formula; symmetry; case; measured; method; remark; result
ordered Sn0.75Ge0.25S2; -; 2D sheet, +3% uniaxial strain along the shortest lattice vector; -; PBEsol+D3(BJ); -; theoretical smallest direct gap 1.103 eV
ordered GeS0.5Te0.5; Pm, No. 6; (100)-plane biaxial strain: +0.8%; -; PBE; doubtful; energy relative to the unstrained cell 0.445 meV/atom
Ru2NbCN2; Pm, No. 6; -; -; PBEsol; -; theoretical band gap 0.0 eV
NbTi2SnO8; Imm2, No. 44; -; -; WC; -; largest spin moment on one atom 0.000 μB
B1-MoN; Fm-3m; -; MoN (P63mc): volume 10.01 Å³/atom (diffraction); PBEsol; -; volume 10 Å³ per atom
ordered CuGa0.5Al0.5O2; P-3m1, No. 164; -; CuGa0.5Al0.5O2 (alloy, R-3m): band gap 2.84 eV (optical absorption); HSE06; -; theoretical band gap 2.7 eV
ordered W0.5Mo0.5S2; P-6m2, No. 187; (0001)-plane biaxial strain: -1.5%; -; GFN1-xTB (tight binding); doubtful: it relaxed to a cell whose proportions differ from the given one's by over 8%; electron effective mass 0.96 electron masses
La2Si2O7; P21/m; +1% biaxial strain in the (001) plane; -; r2SCAN; -; hole mass (harmonic mean over directions) 1.952 m_e
Sr2HfPbO6; Fm-3m, No. 225; -; -; PBE; -; volume 15 Å³ per atom
palladium monosilicide (PdSi); P2_13, No. 198; -; -; LAK; -; density of states within about 0.2 eV of the Fermi level 0.290 states/eV per atom
Ta2NbCo9; P-3m1, No. 164; +1.5% uniaxial deformation along [11-20]; -; LDA; -; density of states within about 0.4 eV of the Fermi level 1.171 states/eV per atom
1T-vanadous chloride; P-3m1, No. 164; -; -; r2SCANh; not the ground state; largest spin moment on one atom 2.676 μB
cubic barium metastannate; Pm-3m, No. 221; -; volume 13.87 Å³/atom (diffraction); PBEsol; -; volume 14 Å³ per atom
beta-GaAlO3; C2/m, No. 12; +1.5% uniaxial deformation along [010]; -; PBEsol; -; hole mass (harmonic mean over directions) 4.746 m_e
Li3BaGaTe4; P-43m, No. 215; keeping the Li3SrGaTe4 lattice; -; r2SCAN; -; theoretical band gap 1.9 eV
Mn2TiV2O8; P2_1/c, No. 14; -; -; PBE+U; -; "lattice constant a 6.747 Å; lattice constant b 8.577 Å; lattice constant c 6.000 Å; β of the conventional cell 114.6 °"
Fe7PtPd6; P4/mmm, No. 123; (001)-plane biaxial strain: +0.75%; -; SevenNet-l3i5 (machine-learned potential); -; volume 14 Å³ per atom
MnBi2S4; -; 2D sheet, both in-plane lattice constants changed by -1%; -; AM05; -; electron affinity 4.5 eV
ordered Zr0.5Ti0.5N; P4/mmm, No. 123; (110)-plane biaxial strain: +1%; -; PBEsol; -; "density of states within about 0.2 eV of the Fermi level 0.415 states/eV per atom; mean Fermi velocity 7.330 10⁵ m/s; energy relative to the unstrained cell 4.186 meV/atom; mean in-plane stress, positive in tension 6.333 GPa"
PtCu; Pm-3m, No. 221; -; -; PW91; -; formation energy -0.1 eV per atom
Cu4InGa3O8; C2/m; +1.6% biaxial strain in the (001) plane, other dimensions held; -; LDA; -; "mean distance to the nearest neighbour 1.885 Å; shortest distance from Cu to its first shell of neighbours 1.832 Å; longest distance from Cu to its first shell of neighbours 1.847 Å"
CaCN2; R-3m; -; -; HSE06@PBE; -; theoretical band gap 4.7 eV
WTaSTe3; P3m1, No. 156; -; -; rev-vdW-DF2; -; volume 24 Å³ per atom
ordered InSe0.5S0.5; -; 2D sheet; -; r2SCAN; doubtful; ionization energy 5.8 eV
B4AlNP4; R3m, No. 160; -; -; PBEsol+D3; -; theoretical smallest direct gap 1.963 eV
Fe2Co3Ni3; P4mm; -; -; MACE-MPA-0 (machine-learned potential); -; bulk modulus 178 GPa
B31 nickel monosilicide; -; (010)-plane biaxial strain: -2.4%; unstrained NiSi (Pnma): band gap 0 eV (metallic, no gap); r2SCAN; -; theoretical band gap 0.0 eV
HfTi2IrSi4; Pm, No. 6; (001)-plane biaxial strain: -1.2%; -; r2SCAN; -; volume 15 Å³ per atom
gallium mononitride (GaN); P6_3/mmc, No. 194; -; GaN (P63mc): band gap 3.4 eV (bulk); HSE06@PBE; -; theoretical smallest direct gap 2.833 eV
ordered In0.25Sc0.25Al0.5N; P-42m, No. 111; -; -; PBE; -; bulk modulus 158 GPa
tetragonal germanium(IV) oxide; -; -; -; r2SCAN+D3(BJ); doubtful: it includes the strain energy of another functional's geometry; energy relative to the P3121 structure -116.5 meV/atom
C15 ScAl2; Fd-3m; +4.5% biaxial strain in the (001) plane, other dimensions held; unstrained ScAl2 (C15 (Cu2Mg type), Fd-3m): band gap 0 eV (a metal, no gap); PBEsol; -; theoretical band gap 0.0 eV